Simulation summary

crystal & symmetry & case & lab value & method & remark & result \\
\hline
silver aluminium selenide & P-4m2 & -3% biaxial strain in the (001) plane & - & r²SCAN+D3(BJ) & - & ΔE vs. the undeformed cell 9.812 meV atom⁻¹; average in-plane stress (tensile positive) -2.199 GPa \\
Sr$_{2}$Au$_{6}$In & Fm-3m & - & - & HSE12 & doubtful & electronic DOS in a window of about ±0.2 eV centered on the Fermi energy 0.171 states/eV per atom \\
manganese aluminum boride MAB phase & - & spins parallel & Mn2AlB2 (Cmmm): ordered moment = 0.71 μB (for Mn, 1.6 K, neutron powder diffraction) & hybrid DFT (HSE06) & - & electronic DOS in a window of about ±0.4 eV centered on the Fermi energy 0.120 states/eV per atom; near-E$_{F}$ spin polarization 67.97 %; highest spin magnetic moment among all atomic sites 0.600 Bohr magnetons \\
C$_{5}$H$_{16}$N$_{2}$O$_{10}$P$_{2}$ & P-1 & at 0.5 GPa & - & rVV10 & - & lattice constant a 6.803 angstrom; b-axis lattice constant 9.453 angstrom; unit-cell edge length c 10.45 angstrom; crystallographic density D$_{x}$ 1.814 g cm⁻³; average nearest-neighbor distance 1.144 angstrom; shortest O–neighbor distance in the first coordination shell 0.981 angstrom \\
Ba$_{4}$AsTe$_{2}$Br & I4/mmm & - & - & PET-OMAD-S+D3(BJ) (machine-learned potential) & - & lowest ω$_{opt}$(Γ) (< 0 if imaginary) 41.39 cm⁻¹ \\
C$_{6}$H$_{2}$Cl$_{2}$O$_{4}$ & P2$_{1}$/c & +2% biaxial strain in the (001) plane & - & HSE06+D3 & - & maximum distance from C to its first-shell neighbors 1.505 angstrom; strain component in the direction normal to (001) -2.358 % \\
MgLa$_{2}$CoCu & P4/mmm & - & - & MACE-MPA-0 (machine-learned potential) & - & lowest ω$_{opt}$(Γ) (< 0 if imaginary) -36.75 cm⁻¹ \\
Zn$_{2}$AuAl & P4/mmm & - & - & MS1 & doubtful & electronic DOS in a window of about ±0.2 eV centered on the Fermi energy 0.279 states/eV per atom; ⟨v$_{F}$⟩ 11.09 10⁵ m/s \\
CsKLaBiS4 & P2/m & - & - & PET-OMat-S+D3(BJ) (machine-learned potential) & - & volume per atom 29.6 Å3/atom \\
SnNi$_{3}$S$_{4}$ & P-43m & - & - & PET-OMat-S (machine-learned potential) & - & polycrystalline shear modulus in the Voigt-Reuss-Hill approximation 17.55 GPa; Young's modulus (Voigt–Reuss–Hill average) 46.13 GPa; second-order elastic constant C$_{11}$ 71.27 GPa; second-order elastic constant C$_{12}$ 26.58 GPa; second-order elastic constant C$_{44}$ 14.92 GPa; Poisson's ratio ν$_{H}$ in the Hill approximation 0.315 \\
AgFe$_{4}$MnSe$_{8}$ & F-43m & - & - & DFT-PBEsol & not the ground state & electronic DOS in a window of about ±0.4 eV centered on the Fermi energy 1.022 states/eV per atom; near-E$_{F}$ spin polarization -38.34 %; highest spin magnetic moment among all atomic sites 3.286 Bohr magnetons \\
NbGe$_{2}$O$_{6}$ & P-31m & - & - & DFT-PBEsol & - & lowest ω$_{opt}$(Γ) (< 0 if imaginary) 157.9 cm⁻¹ \\
BaSrAs2O6 & Cm & - & - & DFT-PBEsol & - & median photon energy of the optical transitions 6.577 eV \\
SrLaPt$_{2}$P$_{2}$ & P-3m1 & -1% biaxial strain in the (0001) plane & - & MS-PBEl & - & electronic DOS in a window of about ±0.2 eV centered on the Fermi energy 0.251 states/eV per atom; ΔE vs. the undeformed cell 3.806 meV atom⁻¹; average in-plane stress (tensile positive) -2.717 GPa \\
KScBi2O6 & R3 & - & - & WC & - & volume per atom 15.2 Å3/atom \\
Sr$_{2}$HgAsSb & Cmc2$_{1}$ & +0.5% biaxial strain in the (001) plane & - & evGW0@r²SCAN & - & calculated VBM–CBM gap 0.33 eV \\
Rb$_{5}$AuO$_{2}$Se & P4/mmm & - & - & DFT-PBEsol & - & second-order elastic constant C$_{33}$ 62.46 GPa; second-order elastic constant C$_{44}$ 6.36 GPa; Poisson's ratio ν$_{H}$ in the Hill approximation 0.309; longitudinal sound speed in the polycrystalline material 2.968 km s⁻¹; v$_{t}$ (polycrystal) 1.560 km s⁻¹; Debye temperature (elastic) 164.1 K \\
CdZn$_{5}$S$_{6}$ & R3 & +1.5% uniaxial strain along [11-20] & - & DFT-PBEsol & - & volume per atom 20.2 Å3/atom \\
stannite CZGS & I-42m & +1% uniaxial strain along [001] & unstrained Cu2ZnGeS4 (stannite, I-42m): band gap = 2.25 eV (300 K, direct) & hybrid DFT (HSE06) & - & calculated minimum direct energy gap 1.786 eV; median photon energy of the optical transitions 6.880 eV; ΔE vs. the undeformed cell 0.385 meV atom⁻¹; longitudinal stress in uniaxial tension (+) or compression (−) 0.654 GPa \\
Ti$_{3}$Te$_{4}$ & P6$_{3}$/m & - & - & DFT (r2SCAN) & - & E$_{f}$ -0.86 eV/atom \\
rocksaline MgMoN$_{2}$ & - & - & - & HSE06+BSE & - & median photon energy of the optical transitions 4.525 eV \\
Mo$_{4}$AlGeC$_{2}$ & P-6m2 & - & - & DFT (r2SCAN) & - & lattice constant a 3.072 angstrom; unit-cell edge length c 12.99 angstrom; crystallographic density D$_{x}$ 7.936 g cm⁻³; average nearest-neighbor distance 2.272 angstrom; shortest Mo–neighbor distance in the first coordination shell 2.111 angstrom; maximum distance from Mo to its first-shell neighbors 2.128 angstrom \\
zinc tungstate & I4$_{1}$/a & - & - & DFT-PBEsol & - & directionally averaged hole effective mass (harmonic mean) 2.766 mₑ \\
Li$_{2}$CdSiTe$_{4}$ & P1 & - & - & DFT-PBEsol & - & calculated VBM–CBM gap 0.94 eV \\
Li2NbVTe4 & P-6m2 & - & - & PET-OMat-S (machine-learned potential) & - & volume per atom 22.6 Å3/atom \\
FeCo$_{2}$Ir$_{2}$ZnGa$_{2}$ & Fmm2 & - & - & DFT-PBEsol & - & electronic DOS in a window of about ±0.4 eV centered on the Fermi energy 0.483 states/eV per atom; near-E$_{F}$ spin polarization -10.00 %; highest spin magnetic moment among all atomic sites 2.872 Bohr magnetons; energy per atom referenced to the P4mm atomic arrangement 7.041 meV atom⁻¹ \\
xenon & Fm-3m & at 2 GPa & - & PBEsol+D3 & - & directionally averaged hole effective mass (harmonic mean) 0.844 mₑ \\
Ga2O3 & Pnma & +1.5% uniaxial strain along [100] & unstrained Ga2O3 (β, C2/m): smallest direct gap = 4.9 eV (ARPES) & HSE06+D3(BJ) & - & calculated minimum direct energy gap 3.452 eV \\
ordered GaI$_{0.5}$Br$_{0.5}$ & C2/m & -2.4% biaxial strain in the (001) plane & - & HSE06+D3 & - & calculated minimum direct energy gap 1.577 eV; ΔE vs. the undeformed cell 7.553 meV atom⁻¹; average in-plane stress (tensile positive) -1.407 GPa \\
NbMo$_{2}$PtSe$_{8}$ & P2/m & - & - & SOGGA & - & electronic DOS in a window of about ±0.4 eV centered on the Fermi energy 0.635 states/eV per atom \\
Sc$_{3}$CrN$_{4}$ & P2/c & on the lattice of Sc3MoN4 & - & DFT (r2SCAN) & - & net magnetization 0.37 μ_B/atom \\
C8H7ClO2Ru & P-1 & - & - & rVV10 & without LO-TO splitting & ω$_{max}$(Γ) 3186 cm⁻¹ \\